First-principles data

r²SCAN gives Ag [Fm-3m] a DOS within ~0.4 eV of E_F of 0.260 states/eV per atom.
LDA predicts that ordered Al0.5In0.5 [P4/mmm] has a DOS within ~0.4 eV of E_F of 0.429 states/eV per atom.
PBEsol predicts that Ta3Sn [Pm-3n] has a DOS within ~0.4 eV of E_F of 1.020 states/eV per atom and a highest phonon frequency at q = 0 for the cell used in the calculation of 188.1 cm^-1.
r²SCAN predicts that NaTl-type LiGa (remark: doubtful) has a DOS within ~0.4 eV of E_F of 0.092 states/eV per atom.
PBE gives the Co-Ru-Al compound CoRuAl2 [P4/mmm] (remark: doubtful) a DOS within ~0.4 eV of E_F of 0.550 states/eV per atom.
rSCAN gives B1 ZrC a DOS within ~0.4 eV of E_F of 0.140 states/eV per atom.
LDA predicts that ordered Zr0.5Ti0.5C [P4/mmm] has a DOS within ~0.4 eV of E_F of 0.165 states/eV per atom and a ZrC–TiC mixing energy (Fm-3m endmembers as reference) of 104.9 meV atom⁻¹.
PBEsol+SOC predicts that rock-salt TiN [Fm-3m] has a DOS within ~0.4 eV of E_F of 0.414 states/eV per atom.
PBEsol predicts that the Ag-Ir compound AgIr3 [Pm-3m] has a DOS within ~0.4 eV of E_F of 1.429 states/eV per atom, a G_H of 117.6 GPa, a polycrystalline Young's modulus (Hill) of 312.0 GPa, a highest phonon frequency at q = 0 for the cell used in the calculation of 216.6 cm^-1, an alloy formation energy referenced to the Fm-3m phases of iridium and silver of 475.1 meV atom⁻¹ and a ν_H of 0.327.
PBE gives CaCd2 [P6/mmm] a DOS within ~0.4 eV of E_F of 0.590 states/eV per atom.
PBE gives HfZrC2 [P4/mmm] a DOS within ~0.4 eV of E_F of 0.151 states/eV per atom and a ZrC–HfC mixing energy (Fm-3m endmembers as reference) of 1.712 meV atom⁻¹.
PBE gives the Zr-Al compound ZrAl [P4/mmm] a DOS within ~0.4 eV of E_F of 0.736 states/eV per atom.
LDA gives HfTiB4 [Pmmm] a DOS within ~0.4 eV of E_F of 0.117 states/eV per atom and a TiB2–HfB2 mixing energy (P6/mmm endmembers as reference) of 27.37 meV atom⁻¹.
PBEsol predicts that NiAsS [P2_13] has a DOS within ~0.4 eV of E_F of 0.491 states/eV per atom, a G_H of 68.11 GPa, a polycrystalline Young's modulus (Hill) of 173.9 GPa, an elastic stiffness coefficient c11 of 245.7 GPa, an elastic stiffness coefficient c12 of 71.91 GPa and an elastic stiffness coefficient c44 of 57.84 GPa.
LDA gives the Zr-V compound Zr3V [Fm-3m] a DOS within ~0.4 eV of E_F of 1.791 states/eV per atom, a spin polarization P close to the Fermi level of -4.20 % and a largest single-site spin moment (m_max) of 1.006 μB.
PBEsol predicts that fcc Rh has a DOS within ~0.4 eV of E_F of 1.357 states/eV per atom, a G_H of 174.4 GPa, a polycrystalline Young's modulus (Hill) of 437.7 GPa, an elastic stiffness coefficient c11 of 473.1 GPa, an elastic stiffness coefficient c12 of 209.5 GPa and an elastic stiffness coefficient c44 of 210.5 GPa. In the lab, Rh (Fm-3m) shows a shear modulus of 147 GPa (fcc), a Young's modulus of 379 GPa (fcc), a C11 of 413 GPa (fcc, 300 K), a C12 of 193.5 GPa (single crystal, 300 K) and a C44 of 184.1 GPa (single crystal, 300 K).
MS2 gives CsCl-type BeNi (remark: doubtful: the average over energy may be far from the value at the Fermi level itself, and can even change the other way) a DOS within ~0.4 eV of E_F of 0.363 states/eV per atom.
AM05 gives the Li-Cu compound Li3Cu [Pm-3m] a DOS within ~0.4 eV of E_F of 0.376 states/eV per atom.
PBE gives Mg5Al3 [Amm2] a DOS within ~0.4 eV of E_F of 0.421 states/eV per atom.
PBE predicts that face-centered cubic Pt (remark: doubtful) has a DOS within ~0.4 eV of E_F of 1.567 states/eV per atom.
PBEsol gives Y4CdHg3 [Im-3m] a DOS within ~0.4 eV of E_F of 0.953 states/eV per atom, a G_H of 27.45 GPa, a polycrystalline Young's modulus (Hill) of 73.01 GPa, a highest phonon frequency at q = 0 for the cell used in the calculation of 163.7 cm^-1, an YCd–YHg mixing energy (Pm-3m endmembers as reference) of 2.360 meV atom⁻¹ and a ν_H of 0.330.
WC predicts that Mg3In [P63/mmc] has a DOS within ~0.4 eV of E_F of 0.413 states/eV per atom.
PBEsol gives SrCa [P4/mmm] a DOS within ~0.4 eV of E_F of 1.298 states/eV per atom, a G_H of 6.86 GPa, a polycrystalline Young's modulus (Hill) of 17.80 GPa, a highest phonon frequency at q = 0 for the cell used in the calculation of 141.7 cm^-1, an alloy formation energy referenced to the Fm-3m phases of calcium and strontium of 16.39 meV atom⁻¹ and a ν_H of 0.299.
PBE predicts that the Nb-Au compound Nb7Au [Im-3m] has a DOS within ~0.4 eV of E_F of 0.897 states/eV per atom.